First-principles data

Within r2SCAN meta-GGA, MgHgZn2S4 (I-42m) is found to have a bulk modulus of 68 GPa.

Within r2SCAN+U, trigonal BaCo2(AsO4)2 (No. 147) is found to have a bulk modulus of 73 GPa.

Within DFT (PBEsol), rhombohedral Nb2Co3Ga2 (No. 160) is found to have a bulk modulus of 200 GPa.

triclinic MoTe4Br (No. 2) was studied in r2SCAN+rVV10, where its bulk modulus equals 24 GPa.

Within r2SCAN meta-GGA, orthorhombic RbLuMgS3 (No. 63) is found to have a bulk modulus of 30 GPa.

KBaGa (P-3m1) was studied in DFT (PBEsol), where its bulk modulus equals 10 GPa.

Within r2SCAN meta-GGA, hexagonal Ni6Si2B (No. 189) is found to have a bulk modulus of 235 GPa.

Within r2SCAN meta-GGA, tetragonal CaGa2GeN4 (No. 121) is found to have a bulk modulus of 153 GPa.

monoclinic CaCr3(P2O7)2 (No. 14) was studied in r2SCAN+U, where its bulk modulus equals 82 GPa.

tetragonal BeSiP2 (No. 122) was studied in r2SCAN meta-GGA, where its bulk modulus equals 100 GPa.

Within r2SCAN+rVV10, CsCl-type ScAl is found to have a bulk modulus of 83 GPa.

triclinic MgV2TeO7 (No. 2) was studied in r2SCAN meta-GGA, where its bulk modulus equals 75 GPa.

orthorhombic Ga5As3Te3 (No. 25) was studied in r2SCAN meta-GGA, where its bulk modulus equals 49 GPa.

Within r2SCAN+rVV10, AgAuTe4 (P2/c) is found to have a bulk modulus of 36 GPa. In experiments on AgAuTe4 (P2/c), the bulk modulus is 41.1 GPa (low-pressure monoclinic P2/c, single crystal, 300 K, high-pressure XRD).

Within r2SCAN+rVV10, hexagonal Na3Sr3GaP4 (No. 186) is found to have a bulk modulus of 42 GPa.

Within r2SCAN meta-GGA, trigonal SrMg2F6 (No. 162) is found to have a bulk modulus of 74 GPa.

trigonal Sc4In2O9 (No. 165) was studied in r2SCAN meta-GGA, where its bulk modulus equals 185 GPa.

orthorhombic BaLaSi2 (No. 63) was studied in r2SCAN meta-GGA, where its bulk modulus equals 43 GPa.

Within r2SCAN meta-GGA, hexagonal TmPdZn (No. 189) is found to have a bulk modulus of 103 GPa.

trigonal ZnAlON (No. 156) was studied in r2SCAN meta-GGA, where its bulk modulus equals 181 GPa.

Sc3Te2Se2 (C2/m) was studied in r2SCAN+rVV10, where its bulk modulus equals 57 GPa.

orthorhombic LiSc2O3 (No. 71) was studied in r2SCAN meta-GGA, where its bulk modulus equals 160 GPa.

orthorhombic Dy4GaS2 (No. 63) was studied in r2SCAN meta-GGA, where its bulk modulus equals 81 GPa.

Within r2SCAN meta-GGA, orthorhombic Sc2Rh3Au3 (No. 47) is found to have a bulk modulus of 173 GPa.